Computed values

At the PET-MAD-S 1.6 (machine-learned potential) level, AgHfGe (I4/mmm, #139) shows an average volume per atom of 17.9 Å3/atom.
According to DFT-PBE, Na6Cl5Br (Cmmm, #65) has an enthalpy of formation of -1.80 eV/atom.
At the DFT-PBE level, chromium niobate (Cmmm, #65) shows an enthalpy of formation of -2.33 eV/atom.
According to DFT-PBEsol, ordered Mg0.2Zn0.8S0.8Se0.2 (R3m, #160) has a lattice constant a of 3.865 Å, a unit-cell parameter c of 47.53 Å, a mass density of 3.995 g/cm^3, a mean nearest-neighbour (NN) spacing of 2.344 Å, a smallest first-neighbour distance of selenium of 2.406 Å and a maximum first-shell Se–neighbour separation r_max of 2.437 Å.
According to DFT (LDA), PbGaFe2Pr (I4mm, #107) (remark: not the ground state; 4f moments left out) has a density of states N(E) averaged over approximately EF ± 0.2 eV of 0.975 states/eV per atom, a spin polarization near the Fermi level of -48.51 % and a largest on-site spin moment of 1.699 Bohr magnetons.
According to DFT-PBE, LiNbO3-type magnesium metasilicate (-1.5% uniaxial strain along [0001]) has an average strain perpendicular to the loading direction of 0.262 %.
According to PBE+D3, lithium formate monohydrate (LiCH3O3) (remark: doubtful: it includes the strain energy of another functional's geometry) has an enthalpy of formation of -1.29 eV/atom.
As measured, Nb (Im-3m) has a volume of 17.98 Å³/atom (diffraction). According to DFT-PBE, face-centered cubic niobium metal has an average volume per atom of 18.7 Å3/atom.
At the DFT-HSE06 level, Cd2K3Cl7 (I4/mmm, #139) (on the lattice of K3Mn2Cl7) shows a calculated minimum direct band gap of 4.584 eV.
According to DFT-PBEsol, TiZrHfSiO8 (P2, #3) (+2% biaxial strain in the (100) plane, other dimensions held) has a strain-induced change in total energy of 11.57 meV per atom and a mean in-plane stress (negative in compression) of 7.855 GPa.
According to DFT-PBE, Nb3Hf2 (Fmmm, #69) has a lattice constant a of 3.381 Å, a lattice constant b of 4.923 Å, a unit-cell parameter c of 23.57 Å, a mass density of 10.76 g/cm^3, a mean nearest-neighbour (NN) spacing of 2.835 Å and a smallest first-neighbour distance of niobium of 2.710 Å.
At the SCAN level, BiMnS2Cl (C2/m, #12) shows a hole effective mass mh* harmonically averaged over directions of 0.609 m0 and a largest on-site spin moment of 4.478 Bohr magnetons.
According to DFT-r2SCAN, SnPI (Cm, #8) (+1.12% shear strain between [010] and [001]) has a strain-induced change in total energy of 0.194 meV per atom and a shear stress component of 0.172 GPa.
Experimentally, Si0.5Ge0.5 (diamond-type random alloy, Fd-3m) has a highest zone-centre phonon of 490 cm⁻¹ (film, 300 K, Raman scattering). According to GFN1-xTB (tight binding), SiGe (Imm2) (+2% biaxial strain in the (001) plane, other dimensions held) (remark: without LO-TO splitting) has a highest Γ-point phonon frequency of 397 cm⁻¹.
According to DFT (LDA), MoAsI (R3m) has an average volume per atom of 21.2 Å3/atom.
According to Stillinger-Weber (force field), ordered Hg0.5Zn0.5S0.5Se0.5 (R3m, #160) has a min. optical phonon freq. at Γ (imag. as negative) of 22.18 cm⁻¹.
According to PET-OMat-S (machine-learned potential), SnHf2Ca2Cl5 (Immm, #71) has a compression modulus of 48 GPa.
At the DFT-HSE06 level, a nanosheet of ordered Hf0.75Ti0.25Se2 (+1% uniaxial strain in its plane, at right angles to a shortest lattice vector, other dimensions held) shows an ionisation energy of 5.98 eV.
At the DFT-PBEsol level, Pd2CaSi2 (I4/mmm, #139) shows a c-axis resistivity scaling figure of merit (ρ0λ) of 11.74 10⁻¹⁶ Ω m².
According to DFT-PBE, HfZrTi2O8 (C222) (+4.5% biaxial strain in the (001) plane) (remark: doubtful) has a hole effective mass mh* harmonically averaged over directions of 2.097 m0.
According to PET-OMat-S (machine-learned potential), Sn2HfN4 (Pm, #6) has an enthalpy of formation of -0.35 eV/atom.
At the DFT-r2SCAN level, Zr3Ni3Sb4 (I-43d) (remark: without LO-TO splitting) shows a highest Γ-point phonon frequency of 273 cm⁻¹.
At the DFT-PBEsol level, ordered Si0.5Ge0.25Sn0.25 (P-4m2, #115) (-1% biaxial strain in the (001) plane) shows a lattice constant a of 4.034 Å, a unit-cell parameter c of 5.829 Å, a mass density of 4.332 g/cm^3, a mean nearest-neighbour (NN) spacing of 2.458 Å, a smallest first-neighbour distance of silicon of 2.426 Å and a maximum first-shell Si–neighbour separation r_max of 2.554 Å.
According to DFT (LDA), Sn2Ge5C (P3m1) has an enthalpy of formation of 0.49 eV/atom.
Measurements on AlN (P63mc) at ambient pressure find a volume of 10.43 Å³/atom (diffraction). According to DFT-PBE, 2H-aluminum nitride (at 9 GPa) has an average volume per atom of 10.2 Å3/atom.
According to PBE+D3(BJ), InGaS2 (P63mc) has a min. optical phonon freq. at Γ (imag. as negative) of 21.24 cm⁻¹.
When ZnO (P63mc) is measured, the volume is 11.90 Å³/atom (293 K, diffraction). At the WC level, zinc(II) oxide (P42/mnm, #136) shows an average volume per atom of 12.3 Å3/atom.
At the DFT (LDA) level, Zr2PbSrO6 (Pmm2, #25) (remark: doubtful) shows a hole effective mass mh* harmonically averaged over directions of 1.874 m0.
At the PET-OMat-S (machine-learned potential) level, In2Sc5N7 (I4/mmm, #139) (-2.25% biaxial strain in the (001) plane) shows a strain-induced change in total energy of 15.06 meV per atom and a mean in-plane stress (negative in compression) of -9.504 GPa.
At the PET-OMat-S (machine-learned potential) level, Al2Zr4CN (P-31m, #162) shows a GH of 84.56 GPa, a VRH Young's modulus of 206.7 GPa, a highest Γ-point phonon frequency of the simulation cell of 581.5 cm⁻¹ and a ΔE vs. P-3m1 order of -17.37 meV per atom.
According to r2SCAN+rVV10, W7HfN8 (Cmmm, #65) has a density of states N(E) averaged over approximately EF ± 0.4 eV of 0.470 states/eV per atom.
When CuAlO2 (R-3m) is measured, the hole mass is 0.9 m_e (delafossite 3R, single crystal, in the basal plane, 300 K, ARPES). At the DFT-r2SCAN level, delafossite CuAlO2 (R-3m) (remark: doubtful) shows a hole effective mass mh* harmonically averaged over directions of 1.942 m0.